Cd2Cu4S3Se3 [P3m1] / PET-MAD-S 1.6 (machine-learned potential) / elastic stiffness coefficient c44 13.46 GPa / Poisson's ratio (Voigt–Reuss–Hill average) 0.406 / longitudinal wave speed c_L in a polycrystal 4.001 km s⁻¹ / isotropic aggregate V_S 1.588 km s⁻¹ / Θ_D (elastic) 194.4 K
ScMoC₂ [#194] / DFT-PBEsol / formation enthalpy -0.46 eV atom⁻¹
AgCuCdGeSe₄ [#82] / PET-OMat-S (machine-learned potential) (remark: without LO-TO splitting) / highest Γ-point phonon frequency 245 cm-1
AgPbTeF [P4/nmm], at 6 GPa / DFT (LDA) / computed minimum vertical band gap 1.428 eV
VRh [#65] / r²SCAN+SOC / mean atomic volume 13.4 Å³ per atom [observed: VRh (P4/mmm): volume = 13.58 Å³/atom (diffraction)]
MgLa2N2 [I4/mmm] / optB86b-vdW / mean atomic volume 19.2 Å³ per atom
InGaB₂N₄ [#38] / DFT-PBEsol / static relative permittivity 14.9
Li₃Lu₂ScPt₃Si₃ [#44] / DFT-PBEsol (remark: doubtful) / hole conductivity effective mass (directional harmonic mean) 0.308 m_e
HfZrGe2O8 [I-4m2] / PET-OMat-S (machine-learned potential) / mean atomic volume 12.0 Å³ per atom
PtCu₂Al [#123] / PBEsol+SOC / computed VBM–CBM gap 0.00 eV
In₃Al₂P₄N [#44] / DFT-PBEsol / mean atomic volume 20.8 Å³ per atom
Mg₂HgZnS₄ [#115] / optB88-vdW / formation enthalpy -1.27 eV atom⁻¹